Calculated properties

## Ba2In6BiSb (No. 38)
PET-OMat-S (machine-learned potential) results
volume: 34.2 Å³ per atom

## Sc3Ru2Cu (No. 65)
PBEsol results
bulk modulus: 136 GPa

## MgScCuPt (No. 99)
LDA results
volume: 15.7 Å³ per atom

## SnGe3O8 (No. 71)
HSE06 results
volume: 10.0 Å³ per atom

## Al2Si2O7 (No. 12)
r²SCAN results
remark: doubtful
hole mass (harmonic mean over directions): 1.899 m_e

## IrRhZnGa (No. 216)
vdW-DF2 results
formation energy: -0.37 eV per atom

## InGaAl4Sb6 (P3m1)
WC results
remark: doubtful: the gap is so narrow that the bands may be crossed or inverted
calculated band gap: 0.08 eV

## Ni3Sn4 (No. 12)
LDA results
volume: 16.9 Å³ per atom
expt.: volume = 17.86 Å³/atom (diffraction)

## Sn2Ge3Se6 (No. 5)
r²SCAN results
formation energy: -0.25 eV per atom

## Pd4Ni (No. 71), on the lattice of Rh4Ni
r²SCAN results
magnetic moment: 0.48 μB per atom

## Zr3GeO8 (I-42m), -2% biaxial strain in the (110) plane
PET-MAD-S 1.6 (machine-learned potential) results
energy relative to the unstrained cell: 10.50 meV/atom
mean in-plane stress, positive in tension: -7.993 GPa

## RbNa2Sc3S6 (No. 8)
PBEsol results
remark: without LO-TO splitting
highest zone-center phonon: 342 cm⁻¹

## TiVPd2Si4 (No. 123)
N12 results
formation energy: -0.64 eV per atom

## HgMg3STe3 (Amm2)
AM05 results
calculated smallest direct gap: 0.588 eV

## SnO2 (No. 62)
SCAN+rVV10 results
volume: 11.5 Å³ per atom
expt.: SnO2 (P42/mnm): volume = 11.91 Å³/atom (diffraction)

## GeSnS3Te (No. 156)
rev-vdW-DF2 results
volume: 23.0 Å³ per atom

## Ag2SnS2Se (No. 36)
PET-OMat-S (machine-learned potential) results
volume: 26.2 Å³ per atom

## hexagonal WSi2 (No. 180), +0.8% uniaxial strain along [11-20]
PBEsol results
lowest optical phonon at the zone centre (negative if imaginary): 154.7 cm⁻¹

## Zr3ScCd4 (No. 107)
PBEsol results
volume: 21.2 Å³ per atom

## LiCaIrH6 (No. 216)
HSE06 results
bulk modulus: 49 GPa

## CaWO4 (I41/a)
LDA results
remark: doubtful: it includes the strain energy of another functional's geometry
formation energy: -2.96 eV per atom
expt.: formation enthalpy = -1645 kJ/mol (298 K, Barin's thermochemical tables)

## RbZnBi (No. 187)
PBEsol results
elastic constant C33: 30.60 GPa
elastic constant C44: 8.78 GPa
Poisson's ratio (Hill average): 0.245
longitudinal speed of sound in a polycrystal: 2.739 km/s
transverse speed of sound in a polycrystal: 1.591 km/s
elastic Debye temperature: 160.1 K

## TiVRhGa (No. 216)
r2SCAN+D3(BJ) results
volume: 14.2 Å³ per atom

## A15 Ti3Ir
HISS results
density of states within about 0.4 eV of the Fermi level: 0.781 states/eV per atom

## MgPbPAs (I212121)
r²SCAN results
electron effective mass: 0.06 electron masses

## ZrRh2 (No. 194)
PBEsol results
resistivity times mean free path, ρλ (in the basal plane): 23.66 10⁻¹⁶ Ω m²
resistivity times mean free path, ρλ (along c): 9.828 10⁻¹⁶ Ω m²
Poisson's ratio (Hill average): 0.365
longitudinal speed of sound in a polycrystal: 5.298 km/s
transverse speed of sound in a polycrystal: 2.440 km/s
elastic Debye temperature: 326.6 K

## La2TaNbO8 (No. 8)
PBEsol results
transverse speed of sound in a polycrystal: 2.959 km/s
elastic Debye temperature: 413.5 K

## Hg3Zn5S5Se3 (No. 156)
PET-MAD-S 1.6 (machine-learned potential) results
volume: 23.1 Å³ per atom

## Tl2ZrCl4I2 (No. 12)
SOGGA results
mean electronic relative permittivity: 4.566
long-wavelength refractive index (mean over directions): 2.137

## MgHg2Te3 (Cmc21)
MACE-MPA-0 (machine-learned potential) results
formation energy: -0.42 eV per atom

## Y3TiO (Pm-3m)
SevenNet-l3i5 (machine-learned potential) results
longitudinal speed of sound in a polycrystal: 5.197 km/s
transverse speed of sound in a polycrystal: 2.406 km/s
elastic Debye temperature: 292.4 K

## MgYZn2Ga (No. 119), on the lattice of MgYZn2Pb
HSEsol results
remark: without LO-TO splitting
highest zone-center phonon: 233 cm⁻¹